{"compound": "Ni2SeO", "space_group": "P4/mmm", "system": "at 5 GPa", "method": "DFT-PBEsol", "remark": "doubtful", "magnetic moment per atom [μB/atom]": 0.00}
{"compound": "InScB2S6", "space_group": "R-3", "method": "DFT-r2SCAN", "volumetric mass density [g/cm³]": 3.194, "⟨d_NN⟩ [Å]": 1.970, "unit cell dimension a [Å]": 5.992, "cell parameter along the c axis [Å]": 18.75, "mean In-site bond distance (CN = 6) [Å]": 2.642}
{"compound": "BeZnO2", "space_group": "P3m1", "system": "under uniaxial strain of -1% in the [1-100] direction", "method": "PET-OMAD-S+D3(BJ) (machine-learned potential)", "strain energy E_s [meV atom⁻¹]": 0.492, "uniaxial stress (+ tensile, − compressive) [GPa]": -1.759}
{"compound": "NbVN2", "space_group": "Cm", "method": "DFT-r2SCAN", "cell volume per atom [Å^3/atom]": 9.7}
{"compound": "L12 trinickel silicide", "system": "external pressure of 2.5 GPa", "method": "revPBE", "Fermi velocity averaged over the Fermi surface [10⁵ m/s]": 1.632}
{"compound": "WRuP2Cl2", "space_group": "P-6m2", "method": "rev-vdW-DF2", "DOS near E_F (about ±0.2 eV) [states/eV per atom]": 0.462}
{"compound": "tungsten telluride", "system": "sheet, isotropic in-plane strain of +2%", "method": "WC", "strain energy E_s [meV atom⁻¹]": 9.848, "average in-plane stress (tensile positive) [N/m]": 2.067}
{"compound": "HfZr2CN2", "space_group": "P3m1", "method": "MACE-MPA-0 (machine-learned potential)", "Voigt–Reuss–Hill shear modulus [GPa]": 162.2, "polycrystalline Young's modulus (Hill) [GPa]": 402.6, "single-crystal elastic constant C11 [GPa]": 472.5, "single-crystal elastic constant C12 [GPa]": 149.2, "single-crystal elastic constant C13 [GPa]": 163.9, "single-crystal elastic constant C33 [GPa]": 436.9}
{"compound": "Sr2FeVO6", "space_group": "P4/mmm", "method": "DFT-PBEsol", "magnetic moment per atom [μB/atom]": 0.30}
{"compound": "Fe2PtNi", "space_group": "P2/m", "method": "DFT (LDA)", "remark": "doubtful: it includes the strain energy of another functional's geometry", "enthalpy of formation [eV/atom]": 0.03}
{"compound": "ScInO3", "space_group": "R32", "method": "DFT-PBE", "cell volume per atom [Å^3/atom]": 12.6}
{"compound": "antifluorite sodium selenide", "space_group": "Fm-3m", "system": "ε = +2% along [001], all other strain components zero", "method": "DFT-PBE", "remark": "without LO-TO splitting", "ω_max(Γ) [1/cm]": 176}
{"compound": "wurtzite gallium(III) phosphide", "space_group": "P6_3mc", "system": "+2% biaxial strain parallel to (10-10)", "method": "CHGNet 0.3.0 (machine-learned potential)", "remark": "without LO-TO splitting", "ω_max(Γ) [1/cm]": 222, "measured": "unstrained GaP (zinc blende, F-43m): highest zone-centre phonon = 367.3 cm⁻¹ (300 K, Raman scattering)"}
{"compound": "NbWS2Se2", "system": "sheet, +1% uniaxial strain along the shortest lattice vector, other dimensions fixed", "method": "DFT-PBEsol", "DOS near E_F (about ±0.2 eV) [states/eV per atom]": 0.511, "strain energy E_s [meV atom⁻¹]": 1.057, "uniaxial stress (tension positive) [N/m]": 1.155}
{"compound": "GaAlBAs3", "space_group": "P3m1", "system": "+0.8% biaxial strain in the (0001) plane", "method": "GW (G₀W₀@PBE)", "theoretical min. direct gap [eV]": 0.653}
{"compound": "Be3CdS2Se2", "space_group": "R3m", "method": "PET-OMat-S (machine-learned potential)", "single-crystal elastic constant C44 [GPa]": 31.01}
{"compound": "CdPbS2", "space_group": "P4/mmm", "system": "external pressure of 2 GPa", "method": "DFT (LDA)", "DOS near E_F (about ±0.2 eV) [states/eV per atom]": 0.137}
{"compound": "Co2Ni2PtSi3", "space_group": "Pm", "method": "SevenNet-l3i5 (machine-learned potential)", "remark": "doubtful: it relaxed to a cell whose proportions differ from the given one's by over 8%", "lowest zone-centre optic mode frequency (negative when imaginary) [1/cm]": 71.54}
{"compound": "WMoO6", "space_group": "Pm", "system": "+1% biaxial strain in the (001) plane", "method": "PBE0@PBE", "theoretical min. direct gap [eV]": 4.735}
{"compound": "CuPt-ordered GaP0.5As0.5", "system": "in the Al2PAs lattice", "method": "GFN1-xTB (tight binding)", "Voigt–Reuss–Hill shear modulus [GPa]": 37.90, "polycrystalline Young's modulus (Hill) [GPa]": 99.99, "single-crystal elastic constant C11 [GPa]": 150.8, "single-crystal elastic constant C12 [GPa]": 67.29, "single-crystal elastic constant C13 [GPa]": 58.76, "single-crystal elastic constant C33 [GPa]": 158.2}
{"compound": "tetragonal ruthenium sesquisilicide", "system": "+1.5% biaxial strain parallel to (001)", "method": "HSE06@PBE", "theoretical min. direct gap [eV]": 0.688, "measured": "unstrained Ru2Si3 (tetragonal, P-4c2): band gap = 0.44 eV (high-temperature phase, above 1200 K, high-temperature resistivity)"}
{"compound": "CsKHCl", "space_group": "P4mm", "system": "ε = +2.4% along [001], all other strain components zero", "method": "DFT-PBEsol", "strain energy E_s [meV atom⁻¹]": 0.914, "uniaxial stress (+ tensile, − compressive) [GPa]": 0.428}
{"compound": "ordered HgSe0.8Te0.2", "space_group": "I-4m2", "method": "DFT-PBEsol", "volumetric mass density [g/cm³]": 7.978, "⟨d_NN⟩ [Å]": 2.683, "unit cell dimension a [Å]": 4.421, "cell parameter along the c axis [Å]": 30.80, "mean Hg-site bond distance (CN = 4) [Å]": 2.695}
{"compound": "Li2InSi", "space_group": "P6_3/mmc", "system": "external pressure of 2 GPa", "method": "DFT-PBEsol", "unit cell dimension a [Å]": 4.425, "cell parameter along the c axis [Å]": 8.782, "volumetric mass density [g/cm³]": 3.497, "⟨d_NN⟩ [Å]": 2.727, "mean In-site bond distance (CN = 11) [Å]": 2.837}